Simulation summary

According to HSE06 hybrid DFT, NaScS2 (space group R-3m) has a net magnetization of 0.00 μB per atom.

According to r2SCAN meta-GGA, Ti2Ge3As (space group Cmcm) has a volumetric mass density of 6.57 g/cc, an energy above the convex hull of competing phases of 79 meV per atom, an atomisation energy per atom of 4.46 eV atom⁻¹ and a N(EF) of 0.26 per eV per atom.

At the derived from HSE06, and from the study of a defect (r2SCAN, against HSE06's band edges, with one trapped carrier's self-interaction removed) level, Ca on La's site in SrLa2O4 (space group Fd-3m) shows a depth of the dopant acceptor level from the nearest band edge of 0.99 eV.

According to r2SCAN meta-GGA, Al2Ge2O7 (space group P21/c) has an atomic volume of 11.4 Å³ per atom. In the lab, Al2Ge2O7 (C2/c) shows a volume of 11.39 Å³/atom (diffraction).